trigonal ordered W0.5Mo0.5Al5 in P312, #149 (+1.5% uniaxial strain along [1-100]) was studied in r2SCAN, where its theoretical band gap equals 0.00 eV.
Sn5S2SeTe2 in I4mm (on the lattice of Pb5S2SeTe2) was studied in PBE, where its theoretical band gap equals 0.41 eV.
cubic LaAlO3 in Pm-3m (-1% uniaxial strain along [001]) was studied in HSE06@PBE, where its theoretical band gap equals 5.06 eV. Measurements on unstrained LaAlO3 (R-3c) find a band gap of 5.6 eV (single crystal, optical measurement).
Within revTPSS, monoclinic W3Ta2N5 in Cm, #8 (-1.5% biaxial strain in the (010) plane) is found to have a theoretical band gap of 0.00 eV.
Within optB88-vdW, W2Mo2Se3Te5 in Pm (+1.5% uniaxial strain along [010]) is found to have a theoretical band gap of 0.00 eV.
ZrHfO4 in P-4m2 (at 9 GPa) was studied in PBE, where its theoretical band gap equals 4.27 eV.
Within r2SCAN+rVV10, tetragonal AuCoZr4 in I422, #97 is found to have a theoretical band gap of 0.00 eV.
tetragonal HfMgN2 in I-42d, #122 was studied in HSE06@PBE, where its theoretical band gap equals 3.68 eV.